First-principles data

TPSS gives Fe2CoNi (Cmmm) (remark: doubtful: it includes the strain energy of another functional's geometry) a formation energy per atom of 0.00 eV atom⁻¹.
HSE06 hybrid DFT gives a two-dimensional crystal of WSeTe (remark: doubtful) an IP of 5.66 eV.
DFT (PBEsol) gives WNi2Al (#225) a density of 10.87 g/cm3, an average nearest-neighbor distance of 2.535 angstrom, a lattice constant a of 5.854 angstrom and an average of the 8 shortest interatomic distances from the Ni site of 2.535 angstrom.
DFT (PBE) predicts that HfWO5 (#107) has an electron effective mass of 0.46 m₀.
DFT (PBEsol) predicts that Ca2FeTaO6 (#123) has a volume of 11.7 Å³ per atom.
r2SCAN meta-GGA predicts that NiBe (Pm-3m) has a volume of 8.7 Å³ per atom.
DFT (PBEsol) predicts that Sb2O3 (#56) (biaxially strained by +1.5% in the (001) plane) has a lattice constant a of 4.977 angstrom, a unit-cell parameter b of 12.45 angstrom, a c of 5.371 angstrom, a density of 5.820 g/cm3, an average nearest-neighbor distance of 2.020 angstrom and a shortest center-to-vertex distance in the Sb coordination polyhedron of 2.008 angstrom. Experiment gives Sb2O3 (beta, orthorhombic valentinite, Pccn) a = 4.912, b = 12.47, c = 5.415 Å (300 K, powder neutron diffraction, on the paper's own axes). Experiment gives unstrained Sb2O3 (valentinite, Pccn) a density of 5.67 g/cm³.
DFT (PBEsol) predicts that InGa2P3 (Imm2) (-2% biaxial strain in the (001) plane) has a volume of 21.2 Å³ per atom.
GLLB-SC predicts that coesite (SiO2) (biaxially strained by -1.5% in the (001) plane) has a computed band gap of 9.61 eV. In experiments on unstrained SiO2 (phase not stated), the band gap is 9.0 eV (indirect).
MACE-MPA-0 (machine-learned potential) predicts that Zn6Te5Se (#157) has a Hill shear modulus of 21.38 GPa, a Young's modulus (Voigt–Reuss–Hill average) of 55.76 GPa, a second-order elastic constant C11 of 77.50 GPa, a second-order elastic constant C12 of 36.97 GPa, a second-order elastic constant C13 of 26.23 GPa and a second-order elastic constant C33 of 92.71 GPa.
PBE0@PBE gives ordered CaSn0.5Ge0.5F4 (#99) a computed band gap of 5.54 eV.
r2SCAN+rVV10 predicts that ReWS4 (P-6m2) has a density of states within about 0.2 eV of the Fermi energy of 0.577 states/eV per atom.